1. Al2GaInP4 (I-4, tetragonal), neutral P-site vacancy, 32-atom cell: LDA (remark: doubtful) M$_{tot}$ per cell 0.328 Bohr magnetons, largest local magnetic moment (spin contribution) 0.094 Bohr magnetons
2. orthorhombic ZnSiN2 (Pna21), Mg substituting for Zn, 1 in 8: HSE06 cell parameter a 5.243 Å, unit-cell edge length b 6.285 Å, cell length c 5.015 Å, mean distance between the dopant and its 4 nearest neighbours 2.068 Å, change in cell volume per atom 0.318 %
3. TiCrP (No. 189): rMS-RPBEl average volume per atom 12.7 Å^3/atom; vs experiment: volume 12.96 Å³/atom (diffraction)
4. V$_{2}$PdAgS$_{4}$ (11-20) surface (No. 164), 4.7 Å thin film: HSE06 theoretical E$_{g}$ 0.00 eV
5. Ta2PdS6 (C2/m), Si substituting for S (site 3 of 3), 1 in 18: r²SCAN+D3(BJ) density of states within about 0.4 eV of the Fermi energy 0.213 states/eV per atom
6. RuPtP (No. 216): sX-LDA theoretical E$_{g}$ 0.00 eV
7. MgTiAu$_{4}$ (110) surface (No. 123), 7.2 Å thin film: MS1 theoretical E$_{g}$ 0.00 eV
8. Ni$_{3}$CuAl$_{4}$ (No. 229), neutral point defect V$_\text{Ni}$, 32-atom supercell: SG4 density of states within about 0.4 eV of the Fermi energy 0.351 states/eV per atom
9. In$_{4}$AlPSb$_{4}$ (100) surface (No. 44), 8.9 Å thin film: WC theoretical E$_{g}$ 0.93 eV
10. NbMo, (110)-oriented film, approximately 9 Å thick, with W on the outermost Nb sites: PBEsol theoretical E$_{g}$ 0.00 eV
11. K2Na2ThO4 (C2/m), Ba substituting for K, 1 in 6: r²SCAN+D4 energy of substitution -0.91 eV
12. SnZrBr6 (R-3), (11-20) surface, 13.6 Å film: HISS (remark: doubtful: the cells may differ in a second way, such as a distortion that only some of them made, so their differences needn't come from the stated change) theoretical minimum direct band gap 3.675 eV
13. MgSc$_{2}$Ir (110) surface (No. 225), 4.7 Å thin film: BLYP (remark: doubtful: it includes the strain energy of another functional's geometry) surface formation energy 0.91 J/m2
14. BaCuAs (P213), (001) surface, 9.9 Å film: PBEsol CBM depth below vacuum 2.15 eV
15. Cr$_{2}$O$_{3}$ (010) surface (No. 71), 7.7 Å thin film: r2SCAN (remark: not the ground state) surface formation energy 1.32 J/m2
16. Cs$_{2}$Sn$_{2}$Bi$_{2}$I$_{3}$Br$_{9}$ (No. 1): PBEsol (remark: doubtful) directionally averaged hole effective mass (harmonic mean) 9.175 m_0
17. ScV$_{2}$B$_{6}$ (10-10) surface (No. 191), 13.6 Å thin film: r2SCAN average nearest-neighbour interatomic distance 1.922 Å, slab thickness between the outermost nuclei 12.17 Å, minimum atomic pair distance r$_{min}$ 1.698 Å
18. B$_{2}$PSb (No. 160), neutral point defect V$_\text{Sb}$ (site 1 of 2), supercell size: 32 atoms, reference: pure elements: r2SCAN E$_{f}$ 4.08 eV
19. Sr5Pt2Sn (I4/mcm): r2SCAN density of states within about 0.4 eV of the Fermi energy 0.552 states/eV per atom
20. Ni$_{3}$Bi$_{2}$Se$_{2}$ (No. 199): PBEsol+DMFT largest paramagnetic-state d-shell local moment at long times 0.021 Bohr magnetons, instantaneous d-shell moment (maximum over sites) 0.976 Bohr magnetons
21. FeCoP$_{4}$ (No. 10), neutral point defect V$_\text{P}$ (next to 1 Co, 2 Fe and 1 P), supercell size: 24 atoms, reference: pure elements: MACE-MPA-0 (machine-learned potential) E$_{f}$ 2.96 eV
22. KCoCl$_{3}$, (10-10)-oriented film, slab thickness of about 12 Å, surface indexed in the ordered cell: r2SCAN CBM depth below vacuum 4.05 eV
23. Pt2ZnSi2 (C2/m), (110) surface, 16.5 Å film: HSE06 theoretical E$_{g}$ 0.00 eV
24. MgTe$_{2}$ (010) surface (No. 58), 17.6 Å thin film: HISS+SOC (remark: doubtful: it includes the strain energy of another functional's geometry) surface formation energy 0.31 J/m2
25. Ag$_{2}$Te$_{2}$S (No. 12): r2SCAN heat of formation -0.02 eV atom⁻¹
26. Ta$_{3}$TiC$_{2}$Sn$_{2}$ (11-20) surface (No. 156), 6.4 Å thin film: HSEsol+SOC (remark: doubtful: it includes the strain energy of another functional's geometry) surface formation energy 2.36 J/m2
27. CoNi3Cu2Al6 (Amm2), Si substituting for Al (next to 6 Al, 2 Cu and 6 Ni), 1 in 12: LDA (remark: doubtful: it includes the strain energy of another functional's geometry) energy of substitution 0.47 eV
28. MgAgCu$_{2}$ (100) surface (No. 119), 5.8 Å thin film: LDA (remark: doubtful) work function Φ 4.46 eV
29. Ta$_{2}$NbV$_{2}$N$_{5}$ (No. 156), neutral point defect v$_\text{N}$ (site 4 of 5), 40-atom supercell: PBEsol+DMFT largest paramagnetic-state d-shell local moment at long times 0.415 Bohr magnetons, instantaneous d-shell moment (maximum over sites) 1.779 Bohr magnetons
30. Ge2S3Se (Cm): r²SCAN+D3(BJ) cell parameter a 10.77 Å, unit-cell edge length b 5.921 Å, cell length c 6.032 Å, conventional unit cell angle β 123.2 degrees
31. TaW$_{3}$Se$_{8}$ (No. 44), point defect As$_\text{Se}$ (site 4 of 4), on 1 of 16 sublattice sites: HSE06+D3(BJ) density of states within about 0.4 eV of the Fermi energy 0.191 states/eV per atom
32. Co2Al5 (P63/mmc), Ag substituting for Co (12-fold site), 1 in 8: r²SCAN+rVV10 energy of substitution 2.01 eV